First-principles data

revPBE run on Cu2Ge2HfTi (Cmmm) (remark: doubtful: it includes the strain energy of another functional's geometry) finished: energy relative to the I4mm ordering = 0.583 meV/atom
DFT-PBEsol run on SnSi3O8 (Cmmm), +2.4% uniaxial strain along [100] (remark: without LO-TO splitting) finished: ω_max(Γ) = 891 cm-1
SevenNet-0 (machine-learned potential) run on ordered Ga0.75Al0.25P (R3m), +2.4% equibiaxial strain in (0001) finished: strain energy = 9.578 meV/atom, direction-averaged in-plane stress σ_ip (positive for tension) = 3.068 GPa
optB88-vdW run on AlB2As3 (P-6m2) finished: DOS within ~0.4 eV of E_F = 0.265 states/eV per atom
revPBE run on tantalum metal (Im-3m), at a pressure of 20 GPa finished: calculated electronic band gap = 0.00 eV [experiment: Ta (Im-3m) at ambient pressure: band gap 0 eV (a metal, no gap)]
DFT-PBEsol run on ordered NiGe0.5Si0.5 (P21/m), +1.2% [100] uniaxial strain finished: distance from germanium to the furthest atom in its first coordination sphere = 2.782 Å, mean lateral strain ε_lat = -0.421 %
DFT (r2SCAN) run on ordered Cd0.25Zn0.75Te (P-43m) finished: calculated minimum direct energy gap = 1.540 eV
DFT (r2SCAN) run on Rb2Na4Fe2O5 (P42/mnm) finished: largest local spin magnetic moment μ_spin = 3.450 μ_B
DFT-PBEsol run on Cl6LuY (P-6) finished: crystallographic density D_x = 4.335 g/cm³, avg. NN distance r_NN = 2.711 Å, lattice parameter a = 7.399 Å, cell length c = 3.851 Å, average nearest-neighbor distance at the 9-coordinate Y site = 2.805 Å
MACE-MPA-0 (machine-learned potential) run on Al2CoRu (P4/mmm) finished: E_f = -0.63 eV/atom
PET-OMat-S+D3(BJ) (machine-learned potential) run on InAlAsSb (P3m1) (remark: without LO-TO splitting) finished: ω_max(Γ) = 299 cm-1
DFT (r2SCAN) run on AsGa3Sb2 (I-4m2) finished: crystallographic density D_x = 5.458 g/cm³, avg. NN distance r_NN = 2.572 Å, lattice parameter a = 4.236 Å, cell length c = 17.89 Å, average nearest-neighbor distance at the 4-coordinate Ga site = 2.591 Å
DFT-PBE run on AgCd (P4/mmm) finished: DOS within ~0.2 eV of E_F = 0.246 states/eV per atom, Fermi-surface average of v_F = 14.68 10⁵ m/s, arithmetic mean of the Voigt and Reuss shear moduli = 14.39 GPa, isotropic Young's modulus in the Voigt–Reuss–Hill (VRH) scheme = 40.54 GPa, elastic tensor component C11 = 90.96 GPa, elastic tensor component C12 = 57.21 GPa
PW91 run on GaSeTeTl (Fmmm) finished: directionally averaged hole effective mass (harmonic mean) = 0.376 m₀
DFT-PBEsol run on AlInN3Y (P3m1) finished: atomic volume = 11.7 Å³ per atom
DFT-PBEsol run on GeMnSeTe (R3m) (remark: not the ground state) finished: crystallographic density D_x = 6.261 g/cm³, avg. NN distance r_NN = 2.752 Å, lattice parameter a = 3.971 Å, cell length c = 19.47 Å, average nearest-neighbor distance at the 3-coordinate Mn site = 2.658 Å